Calculated properties

Crystal & Space group & Case & Functional & V/N [Å3/atom] & observed \\
\hline
Sn3N4 & P31c & - & DFT (PBEsol) & 17 & - \\
ordered Cd0.5Zn0.5Al2O4 & Cm & - & DFT (PBEsol) & 10 & - \\
La2MnAlO6 & P4/mmm & P = 10 GPa & DFT (PBEsol) & 11 & - \\
GaPO4 & Pnma & - & PET-OMat-S (machine-learned potential) & 11 & GaPO4 (P3121): volume = 12.74 Å³/atom (293 K, diffraction) \\